Simulation summary

* zinc-blende magnesium telluride, -1.5% uniaxial strain parallel to [111]: revPBE0 calculated E_gap 3.98 eV; vs observed: unstrained MgTe (F-43m): band gap 3.5 eV (quoted in the Experimental column of Table 1)
* hexagonal close-packed palladium: DFT-r2SCAN lowest zone-center optical phonon frequency (negative if imaginary) 62.54 cm-1
* Ca2SnSiP4 [I-4]: DFT-HSE06 ρ_calc 3.022 g/cm^3, mean nearest-neighbour distance 2.427 Å, lattice constant a 6.706 Å, c 8.575 Å, average of the 4 shortest interatomic distances from the Ca site 2.889 Å
* Ga5NAs3Bi [R3m]: WC DOS near E_F (about ±0.2 eV) 0.094 states/eV per atom
* NbCs2Br2I4 [I4/mmm]: PBEsol+DMFT largest paramagnetic-state d-shell local moment at long times 0.984 Bohr magnetons, largest instantaneous d-electron local moment 1.720 Bohr magnetons
* Sn4Si3Ge [P3m1], -1.5% biaxial strain parallel to (0001): PET-OMAD-S (machine-learned potential) E_strain 4.659 meV/atom, mean in-plane normal stress in the tension-positive convention -1.869 GPa
* ZnPt2Si2 [P-3m1], under 8 GPa pressure: HSEsol mean atomic volume 14.5 A^3/atom
* Lu5Se4O [I4/mmm]: DFT-PBEsol (remark: without LO-TO splitting) top zone-centre optical mode 445 cm-1
* CV2 [P-3m1]: MS0 DOS near E_F (about ±0.2 eV) 0.413 states/eV per atom, avg. Fermi velocity v_F 2.341 10⁵ m/s
* Ni3Au4 [Cm], in the Rh4Ni3 lattice: DFT-PBEsol DOS near E_F (about ±0.2 eV) 1.180 states/eV per atom
* CrMo2NbN4 [P3m1], P3m1 ordering, 4% unlike pairs: DFT-r2SCAN calculated E_gap 0.00 eV
* Al2Zr2C3 [C2/m]: MACE-MPA-0 (machine-learned potential) (remark: without LO-TO splitting) top zone-centre optical mode 693 cm-1
* Mn2Au5Sb [I4/mmm]: DFT (LDA) calculated E_gap 0.00 eV
* Ga6Al2Lu [P6/mmm]: DFT-PBEsol E_form -0.12 eV/atom
* Sn2AuCo3 [P-3m1], NSP calculation: DFT-PBEsol lattice constant a 4.288 Å, c 5.357 Å, ρ_calc 11.89 g/cm^3, mean nearest-neighbour distance 2.575 Å
* Ge2MnTe4 [R-3m]: mBEEF DOS near E_F (about ±0.2 eV) 0.421 states/eV per atom, electron spin polarization in an energy window around E_F 59.40 %, maximum site-projected spin moment 3.956 Bohr magnetons
* TaCo3B2 [P6/mmm]: TASK DOS near E_F (about ±0.2 eV) 0.439 states/eV per atom
* CrVTi3N5 [R3m], +1% biaxial strain parallel to (0001): DFT-HSE06 (remark: doubtful: the cell isn't fully relaxed) mean atomic volume 9.3 A^3/atom
* Sb4S3 [R-3m]: DFT (LDA) (remark: doubtful: it relaxed to a cell whose proportions differ from the given one's by over 8%) E_form -0.28 eV/atom
* Sn4Au5AgSb4 [P-1]: PET-OMAD-S (machine-learned potential) mean atomic volume 23.8 A^3/atom
* GaIn3As4 [I4/mmm]: DFT-r2SCAN mean atomic volume 22.1 A^3/atom
* TiAl2Pt [P4/mmm]: PBEsol+DMFT calculated E_gap 0.00 eV
* Al4GaN5 [I-4]: DFT-PBEsol elastic modulus C13 156.4 GPa, elastic modulus C33 284.8 GPa, elastic modulus C44 173.8 GPa, ν (Hill average) 0.256, empirically estimated Vickers hardness 17.57 GPa, longitudinal wave speed c_L in a polycrystal 9.579 km/s
* In2Ir [Fddd], -0.75% uniaxial strain parallel to [100]: DFT-HSE06 mean atomic volume 19.8 A^3/atom
* Cr5Co [Cmmm]: DFT-PBEsol (remark: not the ground state) E_form 0.09 eV/atom
* TaCoTe2 [P21/c], at 6 GPa: rev-vdW-DF2 mean atomic volume 20.2 A^3/atom; vs observed: TaCoTe2 (P21/c) at ambient pressure: volume 22.21 Å³/atom (298 K, diffraction)
* RuAgKCl6 [P312]: r²SCAN+rVV10 (remark: doubtful: so small a gap may close between the k-points) calculated E_gap 0.03 eV
* Na2CaHfTe4 [P2/m], +1% biaxial strain in the (010) plane: DFT-HSE06 longest Hf–X distance (X = first-shell neighbor) 2.951 Å, strain perpendicular to the (010) plane -0.473 %
* Mn3SiTe4 [I-42m]: DFT-HSE06 (remark: not the ground state) DOS near E_F (about ±0.2 eV) 0.331 states/eV per atom, electron spin polarization in an energy window around E_F 0.66 %, maximum site-projected spin moment 4.416 Bohr magnetons
* C20H16 [P-1], under 4.5 GPa pressure: SCC-DFTB+LJ (tight binding) calculated direct band gap 3.676 eV
* Mg3TiZr2 [P4/mmm]: DFT-PBEsol calculated E_gap 0.00 eV
* ScY4LaO9 [Cm]: DFT-PBEsol mean atomic volume 13.5 A^3/atom